DFT results

formula	space group	system	method	remark	ΔHf [eV per atom]	experiment
WCo3	P-6m2, no. 187	-	OFR2	-	0.2	-
CuClI	P-1	-	r2SCAN+D3(BJ)	-	-0.5	-
Zr4TiTaN6	Amm2, no. 38	-	PET-MAD-S 1.6 (machine-learned potential)	-	-1.8	-
MgTi3Fe8	R3m	-	r²SCAN	doubtful	-0.1	-
In5Ga3As8	C2/m	-	r²SCAN	-	-0.1	-
CaTiPb2O6	F-43m, no. 216	-	WC	doubtful: it includes the strain energy of another functional's geometry	-2.0	-
TaSi	Cmmm, no. 65	-	optB88-vdW	-	-0.1	-
Ti5Ir6Al	Immm, no. 71	-	MACE-MPA-0 (machine-learned potential)	-	-0.9	-
EuLiTeF	P4/nmm, no. 129	-	r²SCAN	-	-2.5	-
TaPt3	I4/mmm, no. 139	-	RPA@r2SCAN	doubtful: it includes the strain energy of another functional's geometry	-0.7	-
Cs2LiRhF6	P-3m1, no. 164	-	GGA-PBEsol	-	-2.5	-
CrSbS2	C2/m	-	GGA-PBEsol	doubtful: it relaxed to a cell whose proportions differ from the given one's by over 8%	-0.5	-
SrCd4O5	C2/m, no. 12	-	MACE-MPA-0 (machine-learned potential)	-	-1.5	-
GaAl2Sb3	P3m1, no. 156	-	optPBE-vdW	-	-0.2	-
In3Ga4P6As	R3m, no. 160	-	GGA-PBEsol	-	-0.3	-
Ta3NbMo4	P4/mmm, no. 123	-	rSCAN	doubtful: it includes the strain energy of another functional's geometry	-0.2	-
CdI2-type VTe2	-	spins ferromagnetic	GGA-PBEsol	doubtful: it includes the strain energy of another functional's geometry	-0.3	-
Sc5RuPd4	P4/mmm, no. 123	-	SevenNet-l3i5 (machine-learned potential)	-	-0.9	-
Co4IrAl5	P4/mmm	-	r²SCAN	doubtful: the cells may be in different spin or electronic states, so their differences needn't come from the stated change	-0.7	-
PbGe5	P21/m, no. 11	-	GGA-PBEsol	-	0.1	-
GdAuOS	Cmme	-	SevenNet-0 (machine-learned potential)	-	-1.9	-
Al3B3N3P2As	P1, no. 1	-	GGA-PBEsol	-	-0.5	-
TiMo3As8	Pm, no. 6	-	GGA-PBEsol	-	-0.3	-
La2Ru4GeSb3	P-4m2, no. 115	-	HSE	doubtful: it includes the strain energy of another functional's geometry	-0.7	-
Si2N2O	Cmc21	-	GGA-PBEsol	-	-1.8	formation enthalpy -888 kJ/mol (powder, 298.15 K, Knudsen-cell mass spectrometry)
TaRuNiPt	Pmmm, no. 47	-	SevenNet-0 (machine-learned potential)	-	-0.4	-
Pb5SnS3Te3	P3m1, no. 156	-	WC	-	-0.4	-
Pt3Sn	Fm-3m	-	GGA-PBEsol	-	-0.2	Pt3Sn (phase not stated): formation enthalpy -200 kJ/mol
MnFeRhGe	F-43m, no. 216	-	LDA	doubtful: it includes the strain energy of another functional's geometry	-0.2	-
Mg2PbHg9S6Te6	Cm, no. 8	-	GGA-PBEsol	-	-0.3	-
PtNi3O6	R3, no. 146	-	rVV10	not the ground state	-0.9	-
Cd3HgSSe3	Pm, no. 6	-	HSE	-	-0.6	-